Computed values

demicheleite-(Br) (BiSBr) (space group Pnma), +3.6% uniaxial strain along [010], other dimensions held; r2SCAN+rVV10; calculated smallest direct gap: 2.211 eV [lab value: BiSBr (Pnma): smallest direct gap = 1.97 eV (nanostructure, diffuse reflectance)]
Nb2CN (space group P4/nmm), +4.5% uniaxial strain along [001]; r²SCAN; density of states within about 0.2 eV of the Fermi level: 0.455 states/eV per atom
Cr6Fe7Hf13 (space group R-3m, rhombohedral); PBE; formation energy: -0.1 eV per atom
SnZn5S6 (space group P3m1); LDA (VWN); hole mass (harmonic mean over directions): 0.530 m_e